Simulation summary

Hg3Cd3SSe5 (space group P3m1) / PBEsol / volume per atom 28.1 A^3/atom
EuMgBi2 (space group I4/mmm) / WC / largest local spin magnetic moment μ_spin 6.750 μ_B
Sr2ZrO2Se2 (space group I4/mmm) / TASK / average electron effective mass 0.80 mₑ
K3MgZn2P3O12 (space group C2), on the lattice of K3MgZn2As3O12 / HSE06 / calculated bandgap 5.84 eV
Pd3SeS3Te2 (space group P3m1), on the lattice of Pt3SeS3Te2 / HSE06+D3(BJ) / average DOS within approximately ±0.2 eV of the Fermi level 0.278 states/eV per atom
Ti2PdRh5 (space group I4/mmm) / PBEsol / enthalpy of formation -0.63 eV/atom
calcium diselenite (space group C2/c) / PBEsol / volume per atom 15.8 A^3/atom; vs expt.: CaSe2O5 (Pbca): volume 14.98 Å³/atom (diffraction)
P4SO6 (space group P21/c), at 1 GPa / r2SCAN+D3(BJ) (remark: without LO-TO splitting) / highest optical phonon frequency at Γ 976 cm⁻¹